Calculated properties

Calculations on TiTaCo5Pt (Pmm2) with EAM (force field) yield a volume of 12.9 Å³/atom.

With r²SCAN, we obtain for InAl2Ga2Sb5 (Cm) (ordered, space group Cm) a volume of 30.3 Å³/atom.

With r²SCAN, we obtain for Sc2NiC4 (Ibam) a volume of 11.2 Å³/atom.

With HSE06, we obtain for A15 V3Co (+2% (110) biaxial strain) a volume of 12.4 Å³/atom.

With PBEsol, we obtain for MnMo5 (Cmmm) (remark: not the ground state) a volume of 14.6 Å³/atom.

With r²SCAN, we obtain for HfZr3Ni2Ge2Si2 (Cm) (-1.5% (010) biaxial strain) a volume of 16.0 Å³/atom.

Calculations on cubic YSn3 with MACE-MPA-0 (machine-learned potential) yield a volume of 26.3 Å³/atom.

Calculations on W4CoP (P4/mcc) with PET-OMat-S (machine-learned potential) yield a volume of 14.2 Å³/atom.

With PET-MAD-S 1.6 (machine-learned potential), we obtain for 15R-ZnS (R3m) (+4.5% biaxial strain in the (0001) plane) a volume of 20.8 Å³/atom. When unstrained ZnS (15-layer polytype, R3m) is measured, the volume is 19.85 Å³/atom (diffraction).

Calculations on LaFe2C2 (I4/mmm) with optPBE-vdW yield a volume of 12.6 Å³/atom.

With r²SCAN, we obtain for Co3Ni5Si4 (P3m1) a volume of 10.7 Å³/atom.

With PET-OMAD-S (machine-learned potential), we obtain for TiPt2Al5 (I4/mmm) (+2.4% strain applied along the [100] axis) a volume of 15.2 Å³/atom.

Calculations on Cs2AgSnBr5Cl (I4mm) with HSE03 yield a volume of 34.4 Å³/atom.

With PET-OMAD-S+D3(BJ) (machine-learned potential), we obtain for C7H3F2N (P21/m) (at 1 GPa) a volume of 10.3 Å³/atom. When C7H3F2N (P21/m) at ambient pressure is measured, the volume is 11.80 Å³/atom (172 K, diffraction).

With MACE-MPA-0 (machine-learned potential), we obtain for In4Al3As4P3 (R3m) (at 3 GPa) a volume of 24.5 Å³/atom.

Calculations on As4Te2S (R-3m) with r²SCAN+D3(BJ)-ATM yield a volume of 24.8 Å³/atom.

Calculations on TiCo4Al5 (P4/mmm) with PBEsol yield a volume of 12.1 Å³/atom.

With MACE-MPA-0 (machine-learned potential), we obtain for Fe2Pt5Ni3 (C2/m) (+2% strain applied along the [010] axis) a volume of 13.8 Å³/atom.

Calculations on Cd2SnS2Te (I4/mmm) with PET-MAD-S 1.6 (machine-learned potential) yield a volume of 24.6 Å³/atom.

With r²SCAN, we obtain for V6GeSi (Pm-3) (at 6 GPa) a volume of 12.7 Å³/atom.

With r²SCAN-L, we obtain for Zr6FeSb2 (P-62m) a volume of 21.3 Å³/atom.

With r²SCAN, we obtain for Fe6GaIn (P4/mmm) a volume of 13.0 Å³/atom.

With rev-vdW-DF2, we obtain for tin monosulfide (SnS) (Imm2) (+1% strain applied along the [001] axis) a volume of 24.7 Å³/atom. When unstrained SnS (Pnma) is measured, the volume is 24.54 Å³/atom (diffraction).

Calculations on Ga3Se2S (P3m1) (at 2 GPa) with rev-vdW-DF2 yield a volume of 22.4 Å³/atom.

With PET-MAD-S 1.6 (machine-learned potential), we obtain for K4Na2SbBi (P-6m2) (-2.4% strain applied along the [1-100] axis) a volume of 38.3 Å³/atom.

Calculations on bcc argon (Im-3m) with HSE06+D3 (remark: doubtful: two programs disagree under rVV10) yield a volume of 42.8 Å³/atom.

With PBEsol, we obtain for Sn2Cd3Se2Te3 (R-3m) a volume of 26.6 Å³/atom.

With r²SCAN+D3(BJ), we obtain for WMo3S4Te4 (P-6m2) a volume of 21.3 Å³/atom.

Calculations on MnCo2Sn (Fm-3m) with OFR2 yield a volume of 12.9 Å³/atom. Experimentally, it has a volume of 13.57 Å³/atom (diffraction).

Calculations on TiCo2Si6 (P-3m1) (-1% (11-20) biaxial strain) with PBEsol yield a volume of 13.7 Å³/atom.

With MACE-MPA-0 (machine-learned potential), we obtain for Cu3FeS4 (I-42m) a volume of 17.9 Å³/atom.

Calculations on Hf4InGa (C2/m) with SevenNet-0 (machine-learned potential) (remark: doubtful: it relaxed to a cell whose proportions differ from the given one's by over 8%) yield a volume of 20.9 Å³/atom.